AlAg (space group P$\bar{6}$m2, #187), +0.8% biaxial strain in the (0001) plane by PW91 => volume per atom 17.3 A^3/atom [measured: unstrained AlAg (R-3m): volume = 17.18 Å³/atom (diffraction)]
BiAu$_{5}$ (space group R32, #155), -0.8% uniaxial strain along [1-100] by PBE => near-Fermi-level density of states (DOS, window half-width ≈ 0.2 eV) 0.255 states/eV per atom, E$_{strain}$ -0.014 meV/atom, tension-positive uniaxial stress 0.011 GPa
Al$_{3}$YO$_{6}$ (space group C2/m, #12) by MACE-MPA-0 (machine-learned potential) => shear modulus (VRH average) 75.99 GPa, Young's modulus (Voigt–Reuss–Hill average) 192.6 GPa, Hill-averaged Poisson ratio 0.267, v$_{L}$ (polycrystal) 7.947 km s⁻¹, aggregate shear-wave velocity V$_{S}$ 4.479 km s⁻¹, Debye characteristic temperature from elastic data 654.3 K
Ru$_{2}$NbTi (space group Pmma, #51) by PBE => enthalpy of formation -0.48 eV atom⁻¹
VTaIn$_{2}$O$_{8}$ (space group Amm2, #38) by MACE-MPA-0 (machine-learned potential) => volume per atom 14.9 A^3/atom
SrLi$_{2}$GeS$_{4}$ (space group I$\bar{4}$2m, #121), +1.6% biaxial strain in the (001) plane by PBE+D3 => m$_{e}$* 0.46 m_0
InNi$_{2}$Sb (space group Pmn2$_{1}$, #31), +1.8% shear strain between [001] and [010] by PBE => calculated band gap 0.00 eV
Zn$_{2}$HgSeTe$_{2}$ (space group P3m1, #156), at 6 GPa by r2SCAN => volume per atom 26.1 A^3/atom